Formula	Symmetry	Case	Functional	Remark	Result	experimental value
YGa₂AlN₄	Pm	[100] axis strained uniaxially by -1.6%	DFT-PBEsol	-	cell volume per atom 12.5 Å3/atom	-
CsCu2Br3	Cmcm	-3.6% biaxial strain in the (001) plane, other dimensions held	PBE0+D4	-	computed minimum vertical band gap 4.130 eV	unstrained CsCu2Br3 (Cmcm): optical gap 3.89 eV (powder, photoluminescence excitation peak at room temperature)
ordered MgS₀.₆Se₀.₂Te₀.₂	Imm2	-	DFT (LDA)	doubtful	mh* (harmonic average over directions) 0.610 m_e	-
SrMgTi₂O₆	I4mm	-	rSCAN	doubtful	mh* (harmonic average over directions) 1.467 m_e	-
r-BN	-	-	DFT (LDA)	-	cell volume per atom 8.7 Å3/atom	BN (F-43m): volume 5.91 Å³/atom (diffraction)
B2 RuSi	-	pressure: 6 GPa	PW91	-	cell volume per atom 12.5 Å3/atom	-
19H-SiC	-	(101̄0) in-plane biaxial strain of +1%, no out-of-plane cell relaxation	Tersoff (force field)	-	total energy per atom referenced to zero strain 3.680 meV atom⁻¹; mean in-plane stress (negative in compression) 5.721 GPa	-
ordered Si₀.₁₂₅Ge₀.₈₇₅	Pmm2	-	DFT-PBE	-	d_max from Si to its first coordination shell 2.457 Å	-
AlBN₂	P3̄m1	pressure: 1.5 GPa	PBE+D3(BJ)	-	effective mass of electrons 0.73 m_e	-
MoP2	C2/m	-	DFT-PBE	-	cell length a 8.518 Å; b-axis length 3.167 Å; lattice parameter c 7.515 Å; calculated density 5.927 g/cm³; average nearest-neighbor distance ⟨dNN⟩ 2.402 Å; cell angle beta (conventional cell) 119.2 deg	c = 7.472 Å (X-ray diffraction, on the paper's own axes)
SiO₂	C2/c	-	DFT-HSE06	-	computed minimum vertical band gap 7.334 eV	SiO2 (P42/mnm): optical gap 8.75 eV (single crystal, 290 K, optical absorption threshold)
PdNi₄Si₁₀	Immm	-	DFT-PBEsol	-	average DOS within approximately ±0.4 eV of the Fermi level 0.301 states/eV per atom	-